First-principles data

* MoGe (P4/nmm, no. 129): hybrid DFT (HSE06) density of states N(E) averaged over approximately EF ± 0.2 eV 0.201 states/eV per atom, ⟨vF⟩ 5.268 10⁵ m/s
* Al4NAs2P (R3m): PET-OMat-S (machine-learned potential) bulk modulus B 82 GPa
* Ba₃Zn₂O₅ (Immm, no. 71): PBEsol+D3(BJ) theoretical min. direct gap 0.312 eV
* BaNiGa (P6̄m2, no. 187): hybrid DFT (HSE06) density of states N(E) averaged over approximately EF ± 0.2 eV 0.847 states/eV per atom, ⟨vF⟩ 3.618 10⁵ m/s
* L12 VRh₃: DFT (r2SCAN) density of states N(E) averaged over approximately EF ± 0.2 eV 0.553 states/eV per atom, ⟨vF⟩ 5.095 10⁵ m/s, isotropically averaged Drude plasma energy 5.670 eV, direction-averaged ρλ 9.365 10⁻¹⁶ Ω m²
* VIrO₄ (Cmmm, no. 65), using the RuIrO₄ cell parameters: mBEEF magnetic moment per atom 0.15 Bohr magnetons per atom
* PdPt₃Ge₄ (Pm, no. 6): DFT (r2SCAN) crystal density 12.46 g/cm3, mean NN distance 2.485 Å, cell length a 5.766 Å, b lattice parameter 3.681 Å, c lattice constant 6.165 Å, conventional-cell β 90.09 deg
* SnGe (F4̄3m, no. 216), biaxially strained by -2.25% in the (110) plane: DFT (r2SCAN) cell volume per atom 27.8 Å³/atom
* In₃AlNSb₃ (Amm2, no. 38), +1.5% shear deformation between [010] and [001]: DFT-PBEsol density of states N(E) averaged over approximately EF ± 0.2 eV 0.260 states/eV per atom, strain energy Es 0.397 meV per atom, shear stress 0.310 GPa
* BaLu₂As₂ (I4/mmm, no. 139): DFT-PBEsol intrinsic resistivity at 300 K 62.7 μΩ cm
* Ca₂ThTe₃S (Amm2, no. 38): DFT-PBEsol shear modulus (VRH average) 19.51 GPa, E_Hill 48.28 GPa, highest Γ-point phonon frequency of the simulation cell 227.0 cm^-1, energy relative to the composition-weighted average of Ca₂ThTe₄ and Ca₂ThS₄ in their Cmmm forms -0.832 meV per atom, Poisson's ratio (Voigt–Reuss–Hill average) 0.237, vL (polycrystal) 3.306 km s⁻¹
* BaS₃ (Aea2, no. 41): hybrid DFT (HSE06) theoretical band-gap energy 2.19 eV [experiment: BaS3 (P-421m): band gap 2.51 eV (nanostructure, diffuse reflectance)]
* Cu2InGaO4 (P-6m2): DFT (r2SCAN) electron band mass 0.52 m₀
* CrFe₂Ir₉ (P3̄m1, no. 164): vdW-DF-cx (remark: doubtful: it includes the strain energy of another functional's geometry) energy relative to the composition-weighted average of FeIr₃ and CrIr₃ in their Pm3̄m forms -6.255 meV per atom
* NaK₃ZrSe₄ (P4̄3m, no. 215), using the NaAg₃ZrSe₄ cell parameters: DFT-PBEsol minimum optical phonon frequency ω_min at the Γ point (imaginary modes negative) -113.8 cm^-1, orientationally averaged electronic relative permittivity εr,∞ 4.627, long-wavelength refractive index n∞ averaged over polarisation directions 2.151, linear birefringence (e-ray index minus o-ray index) 0.000
* Mg₂La₂Pd (I4/mmm, no. 139): vdW-DF-C09 (remark: without LO-TO splitting) highest phonon wavenumber at q = 0 (without LO–TO splitting) 209 cm^-1
* MgZr₂In (Cmmm, no. 65): hybrid DFT (HSE06) theoretical band-gap energy 0.00 eV
* Ti2ZrNi4Sb4 (I-42m), +1.5% shear strain between [100] and [001]: hybrid DFT (HSE06) theoretical min. direct gap 1.369 eV, strain energy Es 0.872 meV per atom, shear stress 0.996 GPa
* Sc₅CuS₈ (F4̄3m, no. 216): DFT-PBEsol orientationally averaged effective hole mass (harmonic average) 0.961 m₀, shear modulus (VRH average) 24.34 GPa, E_Hill 66.45 GPa, elastic stiffness coefficient c11 104.7 GPa, elastic stiffness coefficient c12 70.91 GPa
* CsMg₄P₂As (P4/mmm, no. 123): DFT (r2SCAN) theoretical band-gap energy 1.59 eV
* GeS (P3m1, no. 156), biaxially strained by -1% in the (0001) plane: hybrid DFT (HSE06) theoretical band-gap energy 1.17 eV [experiment: unstrained GeS (orthorhombic layered, Pnma): band gap 1.69 eV (80 K, optical absorption)]
* SnGe₂N₄ (Imma, no. 74), biaxially strained by +0.5% in the (010) plane: DFT (r2SCAN) strain energy Es 0.880 meV per atom, mean in-plane stress (negative in compression) 2.546 GPa
* GaB3Sb2As2 (Cm), +2% uniaxial strain along [010]: DFT (r2SCAN) strain energy Es 3.979 meV per atom, uniaxial stress σ (positive in tension) 3.451 GPa
* In4GaP5 (R3m): PET-MAD-S 1.6 (machine-learned potential) shear modulus (VRH average) 32.90 GPa, E_Hill 84.73 GPa, elastic stiffness coefficient c11 116.1 GPa, elastic stiffness coefficient c12 44.23 GPa, elastic stiffness coefficient c13 36.91 GPa, elastic stiffness coefficient c33 131.2 GPa
* BeMg₃Se₄ (I4̄2m, no. 121): DFT-PBEsol bulk modulus B 54 GPa
* LaZrBi (P4/nmm, no. 129): MACE-MPA-0 (machine-learned potential) formation energy per atom -0.59 eV/atom
* Al₂PBi (I4̄2d, no. 122): DFT-PBEsol bulk modulus B 62 GPa
* AuCuIn2O4 (P-6m2): hybrid DFT (HSE06) theoretical min. direct gap 2.563 eV
* Au₂ZnSiSe₂S₂ (C2, no. 5): hybrid DFT (HSE06) (remark: doubtful: it relaxed to a cell whose proportions differ from the given one's by over 8%) cell volume per atom 23.4 Å³/atom
* CuAl₅ (P2/m, no. 10), using the AgAl₅ cell parameters: DFT-PBEsol density of states N(E) averaged over approximately EF ± 0.2 eV 0.392 states/eV per atom
* Hf₄ZrS₅Se₅ (P3m1, no. 156): DFT (LDA) (remark: doubtful: the gap is so narrow that the bands may be inverted) electron band mass 0.54 m₀
* CaBi2O4 (R-3m): r²SCAN+rVV10 formation energy per atom -1.82 eV/atom